Simulation summary

In experiments on PtGe (Pnma), the formation enthalpy is -90.79 kJ/mol, or -0.4705 eV/atom (direct synthesis calorimetry). We ran r2SCAN+rVV10 on cubic PtGe (#216) and found that its E$_f$ is -0.14 eV per atom.

We ran DFT-PBE on tetragonal PbMgTa$_2$N$_4$ (#119) and found that its E$_f$ is -0.23 eV per atom.

We ran PBE+U on CaNi2B2O7 (R-3c) and found that its E$_f$ is -2.14 eV per atom.

We ran DFT-PBE on CdPbH₃F₃ (Pmmm) (remark: doubtful: it includes the strain energy of another functional's geometry) and found that its E$_f$ is -0.73 eV per atom.

Measurements on GaP (zincblende, F-43m) find a formation enthalpy of -100.2 kJ/mol, or -0.5193 eV/atom (298 K). When hexagonal GaP (#187) is calculated with DFT-PBE, the E$_f$ is 0.10 eV per atom.

In the lab, ZnO (P63mc) shows a formation enthalpy of -348 kJ/mol, or -1.8 eV/atom (298 K). We ran PBE+D3(BJ) on body-centered tetragonal ZnO and found that its E$_f$ is -1.42 eV per atom.

We ran vdW-DF-cx on trigonal Au$_3$Bi$_3$In$_2$Sn (#156) and found that its E$_f$ is -0.03 eV per atom.

We ran DFT-PBE on trigonal In$_3$BN$_4$ (#156) and found that its E$_f$ is 0.25 eV per atom.

We ran DFT-PBEsol on monoclinic Pt$_3$NiGe$_2$Si$_2$ (#6) (remark: doubtful: it includes the strain energy of another functional's geometry) and found that its E$_f$ is -0.56 eV per atom.

When tetragonal SiGa (#119) is calculated with LDA+SOC (remark: doubtful: it includes the strain energy of another functional's geometry), the E$_f$ is 0.21 eV per atom.

When hexagonal ordered Hf$_{0.25}$Zr$_{0.75}$N (#187) is calculated with DFT (LDA) (remark: doubtful: it includes the strain energy of another functional's geometry), the E$_f$ is -2.38 eV per atom.

We ran PET-OMAD-S (machine-learned potential) on orthorhombic AgAuTe (#70) and found that its E$_f$ is 0.10 eV per atom.

When orthorhombic Pb$_2$ZrHfO$_6$ (#25) is calculated with DFT-PBE (remark: doubtful: it includes the strain energy of another functional's geometry), the E$_f$ is -2.49 eV per atom.

We ran PBE+U on trigonal CsNiMo$_2$O$_8$ (#147) and found that its E$_f$ is -1.87 eV per atom.

When LuPtGa2 (P4/mmm) is calculated with DFT-PBE (remark: doubtful: it includes the strain energy of another functional's geometry), the E$_f$ is -0.68 eV per atom.

We ran DFT-PBEsol on rhombohedral Ba$_4$GeSeTe$_4$ (#160) and found that its E$_f$ is -1.39 eV per atom.

When CdSn3Zn2O6 (P4mm) is calculated with r2SCAN+rVV10, the E$_f$ is -1.20 eV per atom.

We ran PET-OMat-S (machine-learned potential) on rhombohedral Al$_3$CoN (#160) and found that its E$_f$ is -0.16 eV per atom.

We ran PET-MAD-S 1.6 (machine-learned potential) on Pb2SSe (P4/mmm) and found that its E$_f$ is -0.69 eV per atom.

We ran PBE+D3(BJ) on CuYCl4 (P2/m) and found that its E$_f$ is -1.68 eV per atom.

When monoclinic CoZn$_3$O$_4$ (#6) is calculated with DFT (LDA) (remark: doubtful: it includes the strain energy of another functional's geometry), the E$_f$ is -1.48 eV per atom.

We ran r2SCAN+rVV10 on tetragonal CsLaSb$_2$O$_7$ (#123) (remark: doubtful: it includes the strain energy of another functional's geometry) and found that its E$_f$ is -2.23 eV per atom.

We ran r2SCAN+D3(BJ)-ATM on triclinic ordered NbAs$_{0.75}$P$_{0.25}$ (#1) (P1 configuration, 38% heteroatomic pairs) (remark: doubtful: it includes the strain energy of another functional's geometry) and found that its E$_f$ is -0.90 eV per atom.

We ran DFT (LDA) on orthorhombic ZrVSiGe (#25) and found that its E$_f$ is -0.46 eV per atom.